Ta2MoS8 [Cmmm] | GGA-PBE | computed bandgap: 0.00 eV
RhCo [P-6m2], +3% (0001) biaxial strain, out-of-plane dimension fixed | GGA-PBEsol | computed bandgap: 0.00 eV
WMoS2Se2 [P3m1], +3% biaxial strain parallel to (0001) | GW (G₀W₀@LDA) (remark: doubtful) | computed bandgap: 0.87 eV [experimental value: WMoS2Se2 (alloy, P63/mmc): optical gap = 1.74 eV (nanostructure, UV-Vis absorbance)]
Sn4Ge2Se3Te3 [P3m1] | HSEsol (remark: doubtful: the gap is so narrow that the bands may be crossed or inverted) | computed bandgap: 0.13 eV
ordered Mg0.5Zn0.5O [Pmn21], -0.8% biaxial strain parallel to (001) | GGA-PBEsol | computed bandgap: 1.72 eV [experimental value: Mg0.5Zn0.5O (alloy, P63mc): band gap = 4.5 eV (film)]
YSc4InN6 [Cm] | GGA-PBEsol | computed bandgap: 0.47 eV
ZrRuN2 [R-3m] | r²SCAN | computed bandgap: 0.68 eV
w-BN [P63mc] | LDA | computed bandgap: 5.03 eV [experimental value: BN (hexagonal, P63/mmc): band gap = 6.4 eV (approximate)]
ordered W0.5Mo0.5N [Imm2], +3.6% biaxial strain parallel to (001) | GGA-PBEsol | computed bandgap: 0.00 eV
Li4AgInPb2 [R-3m] | TPSS | computed bandgap: 0.00 eV
MnSe [R-3m], at a pressure of 2 GPa | BLYP | computed bandgap: 0.56 eV [experimental value: MnSe (NaCl type, Fm-3m) at ambient pressure: band gap = 2.5 eV]
ordered Ta0.5Nb0.5Bi [Cm] | WC | computed bandgap: 0.00 eV